According to PBE, monoclinic Sc4Ir7Co [No. 12] (under uniaxial strain of +1.6% in the [001] direction) has a theoretical band gap of 0.00 eV.
At the PBE+D3 level, GaAlO3 [Cm] shows a theoretical band gap of 3.01 eV. Measurements on GaAlO3 (alloy, R-3c) find a band gap of 6.45 eV (film, XPS energy-loss onset).
According to revPBE, L12 ScGa3 [Pm-3m] has a theoretical band gap of 0.00 eV. Experimentally, it has a band gap of 0 eV (a metal, no gap).
According to GW (G0W0@PBE), rock-salt lead monotelluride [No. 225] has a theoretical band gap of 1.07 eV. Measurements on PbTe (Fm-3m) find a band gap of 0.31 eV (direct).
At the HSE06@PBE level, cubic Sr3CdF8 [No. 221] shows a theoretical band gap of 6.84 eV.
At the HSE03 level, monoclinic GaAl2BP4 [No. 6] shows a theoretical band gap of 1.38 eV.
According to r2SCAN, HfMoO5 [I4mm] has a theoretical band gap of 1.31 eV.
At the LDA level, rhombohedral Zr5Al2C3 [No. 166] shows a theoretical band gap of 0.00 eV.
At the HSE06 level, rhombohedral MgCd2ZnSe4 [No. 160] shows a theoretical band gap of 1.96 eV.
According to rVV10, rhombohedral TaWCN [No. 160] has a theoretical band gap of 0.00 eV.
At the HSE06@PBE level, wurtzite beryllium telluride shows a theoretical band gap of 2.83 eV. When BeTe (F-43m) is measured, the band gap is 2.8 eV.
At the PBE level, RhPtO4 [Pmmm] (-1.2% biaxial strain in the (001) plane) shows a theoretical band gap of 0.00 eV.
At the r2SCAN level, tetragonal Si3Sn [No. 115] shows a theoretical band gap of 0.39 eV.
According to PBE, Li2TaNbO6 [Pmm2] has a theoretical band gap of 1.91 eV.
According to r2SCAN, orthorhombic zirconium(IV) telluride [No. 64] has a theoretical band gap of 0.00 eV.
According to PBEsol, SnC [I-4m2] has a theoretical band gap of 0.00 eV.
According to PBEsol, hexagonal Mg2PBr [No. 187] (strained +3% in shear between [1-100] and [11-20]) has a theoretical band gap of 0.75 eV.
According to PBE, tetragonal Pt3Sb [No. 139] has a theoretical band gap of 0.00 eV.
At the AM05 level, trigonal ZrSi3O8 [No. 156] shows a theoretical band gap of 5.09 eV.
At the BLYP level, TiSO5 [Pnma] (+2% uniaxial strain along [010], other dimensions held) shows a theoretical band gap of 2.18 eV.
At the HSEsol level, tetragonal Pb2SnTiO6 [No. 99] (under biaxial strain of -3% in the (001) plane) shows a theoretical band gap of 3.00 eV.
At the WC level, NiRh2 [I4/mmm] (on the lattice of NiCu2) shows a theoretical band gap of 0.00 eV.
According to PBEsol, rhombohedral Sn3SiO8 [No. 148] has a theoretical band gap of 1.27 eV.
According to LDA, orthorhombic Ba2YInSe5 [No. 36] ((001) in-plane biaxial strain of +1%, no out-of-plane cell relaxation) has a theoretical band gap of 1.05 eV. When unstrained Ba2YInSe5 (Cmc21) is measured, the band gap is 2.31 eV (powder, diffuse reflectance).
At the r2SCAN level, Heusler VFe2Al shows a theoretical band gap of 0.17 eV.
According to PBE, orthorhombic Cd2Sn2S3Te [No. 47] (under 1 GPa) has a theoretical band gap of 0.00 eV.
According to RPBE, TiLi2Al [Fm-3m] has a theoretical band gap of 0.00 eV.
According to PBEsol, monoclinic In2GaBAs4 [No. 6] has a theoretical band gap of 0.00 eV.
At the PBE level, BaFeCO2 [P4/mmm] shows a theoretical band gap of 0.00 eV.
At the revPBE level, trigonal CaGaGeH [No. 156] (under biaxial strain of +2% in the (0001) plane) shows a theoretical band gap of 0.36 eV.
According to r2SCAN, monoclinic barium bismuth oxide [No. 12] (under uniaxial strain of +1% in the [010] direction) has a theoretical band gap of 0.30 eV.
According to PBEsol, W5GeSi2 [Ima2] (+2.4% biaxial strain in the (100) plane) has a theoretical band gap of 0.00 eV.